DFT results

LDA predicts that BeCdGe2P4 (space group I-4) has an average electron effective mass of 0.26 m_e.

HSE06 predicts that ordered CuGaSe1.5Te0.5 (space group C2) (sheared by +3.6% between the [100] and [010] axes) (remark: without LO-TO splitting) has a highest optical phonon frequency at Γ of 245 cm⁻¹.

HSE06 gives LaEr2NC2 (space group P-3m1) a V/N of 16.8 Å³ per atom.

MACE-MPA-0 (machine-learned potential) gives Na2BaPtO4 (space group I-4m2) (remark: without LO-TO splitting) a highest optical phonon frequency at Γ of 607 cm⁻¹.

r2SCAN predicts that BaRhPO6 (space group P312) has an E_form of -1.90 eV atom⁻¹.

PBEsol predicts that ordered Mg0.25Zn0.75S (space group R3m) has a V/N of 20.0 Å³ per atom.

r2SCAN predicts that ScTaO4 (space group C2/c) (-1.2% biaxial strain in the (001) plane) has a theoretical minimum direct energy gap of 4.419 eV.

TASK predicts that half-Heusler NbFeBi (space group F-43m) has an average electron effective mass of 0.36 m_e.

AM05 gives CsRbLiRhBr6 (space group P3m1) (+3% (11-20) biaxial strain) a V/N of 33.3 Å³ per atom.

evGW0@r2SCAN predicts that ordered Mg0.25Hg0.75Se (space group P-43m) (lattice parameters set to MgHg3S4 values) has a theoretical minimum direct energy gap of 0.945 eV.

RS-DDH gives Sr3PtO4 (space group I4/mmm) a theoretical band gap of 3.76 eV.

Experiment gives unstrained BN (rhombohedral, ABC stacking, R3m) a highest zone-centre phonon of 1366 cm⁻¹ (powder, Raman spectroscopy). r2SCAN+rVV10 predicts that r-BN (space group R3m) (-2% [11-20] uniaxial strain) (remark: without LO-TO splitting) has a highest optical phonon frequency at Γ of 1421 cm⁻¹.

HSE06 predicts that AgTlInAlF6 (space group F-43m) has a theoretical band gap of 4.10 eV.

In experiments on Mg2GeO4 (Fd-3m), the volume is 10.01 Å³/atom (diffraction). r2SCAN predicts that Mg2GeO4 (space group Fd-3m) has a V/N of 10.0 Å³ per atom.

PET-MAD-S 1.6 (machine-learned potential) gives ordered HgS0.25Se0.25Te0.5 (space group R-3m) (at 1.5 gigapascals) a V/N of 24.8 Å³ per atom.

PBEsol predicts that La2CoRh2Ni (space group C2/m) (+0.8% uniaxial strain along [010]) has an average DOS within approximately ±0.2 eV of the Fermi level of 0.782 states/eV per atom, a strain-induced change in total energy of 0.436 meV per atom and an applied uniaxial stress (σ > 0 for tension) of 0.980 GPa.